Calculated properties

Measurements on BP (F-43m) find a band gap of 2.0 eV (300 K). At the LDA level, c-BP shows a theoretical energy gap of 1.22 eV. At the HSE06 level, ScTaO₄ (space group P4̄m2, tetragonal) shows a theoretical energy gap of 4.12 eV. At the RPBE level, GePbCSn (space group P3m1, trigonal) (+3% (0001) biaxial strain) shows a theoretical energy gap of 0.00 eV. According to PBE0@PBE, HfSi₅N₈ (space group I4̄, tetragonal) has a theoretical energy gap of 5.50 eV. According to GW (G₀W₀@PBE), InGa₃Se₂S₂ (space group P3m1, trigonal) (P = 6 GPa) has a theoretical energy gap of 1.47 eV. At the PBE level, Mn₃IrN (space group Pm3̄m, cubic) (-0.5% (001) biaxial strain) (remark: doubtful) shows a theoretical energy gap of 0.00 eV. According to PBEsol, InAlPAs (space group P3m1) has a theoretical energy gap of 0.72 eV. Measurements on BaTiO3 (Pm-3m) find a band gap of 3.41 eV (thermal gap from high-temperature equilibrium conductivity (above 600 C), conductivity minimum vs PO2). According to B3LYP, cubic BaTiO₃ has a theoretical energy gap of 3.32 eV. According to PBE, a sheet of Mg₂SnBr₆ (-3% in-plane biaxial strain) has a theoretical energy gap of 2.77 eV. According to PBE, GaBAs2 (space group P-4m2) has a theoretical energy gap of 0.42 eV. At the LDA level, CdGe2I6 (space group P-3m1) (+3% biaxial strain in the (0001) plane) shows a theoretical energy gap of 1.69 eV. At the PBE level, a sheet of CaPb₃I₈ (+1.5% in-plane biaxial strain) shows a theoretical energy gap of 2.70 eV. At the PBE level, MoSiC₂ (space group P6₃mc, hexagonal) (+2% [0001] uniaxial strain) shows a theoretical energy gap of 0.00 eV. Measurements on LiBiO3 (Pccn) find an optical gap of 1.8 eV (diffuse reflectance). According to WC, LiBiO3 (space group R-3c) has a theoretical energy gap of 0.73 eV. At the r2SCAN+D4 level, cubic K₃Bi shows a theoretical energy gap of 0.73 eV. At the r2SCAN+D3(BJ) level, As₂AlB₃N₆ (space group P3m1, trigonal) (P = 4 GPa) shows a theoretical energy gap of 0.00 eV.